First-principles data

Sr3Ga2P4 [C2/c, monoclinic] | r²SCAN | volume per atom: 25.0 A^3/atom
Pt5IrO8 [P-4m2, tetragonal] | r²SCAN | volume per atom: 12.5 A^3/atom
Cs2Mg5Pb3 [P4/nmm, tetragonal] | r²SCAN | volume per atom: 33.5 A^3/atom
CrVO4-type InPO4 [Cmcm] | r²SCAN | volume per atom: 12.2 A^3/atom; vs measured: volume 11.75 Å³/atom (diffraction)
Na3LuSb2 [Pn-3m] | r²SCAN | volume per atom: 30.2 A^3/atom
BaPb2O4 [C2/m, monoclinic] | r²SCAN | volume per atom: 17.7 A^3/atom
Mn2FeAs [Cmcm, orthorhombic] | r²SCAN | volume per atom: 14.2 A^3/atom
β-PbO2 [P42/mnm] | HSE | volume per atom: 13.9 A^3/atom; vs measured: volume 13.87 Å³/atom (diffraction)
HoScO2Cl2 [Pmmn, orthorhombic] | r²SCAN+rVV10 | volume per atom: 18.0 A^3/atom
LiNi4O4F [C2/m, monoclinic] | r²SCAN+U | volume per atom: 9.1 A^3/atom
CaLaCrO4 [Cmc21, orthorhombic] | r²SCAN+U | volume per atom: 12.8 A^3/atom
Sr4Pt5Ge3 [R3] | r²SCAN | volume per atom: 24.7 A^3/atom
Se2O4 (selenium dioxide) [P-1, triclinic] | r²SCAN+D4 | volume per atom: 15.1 A^3/atom; vs measured: Se2O4 (P42/mbc): volume 14.58 Å³/atom (139 K, diffraction)
Ta2NbS6 [P63/mcm, hexagonal] | GGA-PBE | volume per atom: 22.6 A^3/atom
CuBO2 delafossite | r²SCAN | volume per atom: 7.5 A^3/atom
Ba2ScO3F [I4mm, tetragonal] | r²SCAN | volume per atom: 16.6 A^3/atom
BaSe·2H2O [P4mm] | r²SCAN+rVV10 | volume per atom: 13.4 A^3/atom
CsPtAlO4 [Pmmn, orthorhombic] | r²SCAN+rVV10 | volume per atom: 15.1 A^3/atom
CaYAlO4 (CALYO) [Aem2, orthorhombic] | r²SCAN | volume per atom: 11.2 A^3/atom
RbLiSe [P4/nmm, tetragonal] | r²SCAN | volume per atom: 26.6 A^3/atom
MnAuAl [I4mm, tetragonal] | r²SCAN | volume per atom: 15.5 A^3/atom
TlMnO2 [P-1, triclinic] | r²SCAN+U+rVV10 | volume per atom: 15.6 A^3/atom
K2PdBr5 [P4/m, tetragonal] | r²SCAN | volume per atom: 33.1 A^3/atom
NaPbIF2 [Cmcm, orthorhombic] | HSE06+D3 | volume per atom: 21.4 A^3/atom
RbBaBi [P-62m, hexagonal] | r²SCAN+rVV10 | volume per atom: 46.1 A^3/atom
NaBeSb [P-6m2] | HSEsol | volume per atom: 23.3 A^3/atom; vs measured: NaBeSb (P63/mmc): volume 23.10 Å³/atom (diffraction)
CaAu5 [F-43m, cubic] | r²SCAN | volume per atom: 19.7 A^3/atom
La2SbO2 [Cmce, orthorhombic] | GGA-PBE | volume per atom: 23.7 A^3/atom
GdHg2F8 [I-42m, tetragonal] | r²SCAN | volume per atom: 15.0 A^3/atom
K2Ra2V3F12 [P3m1, trigonal] | r²SCAN+U | volume per atom: 15.3 A^3/atom
MgAu4Sn5 [P3m1, trigonal] | r²SCAN | volume per atom: 23.5 A^3/atom
K3YbV2O8 [P-3m1] | r²SCAN | volume per atom: 16.0 A^3/atom; vs measured: volume 16.00 Å³/atom (293 K, diffraction)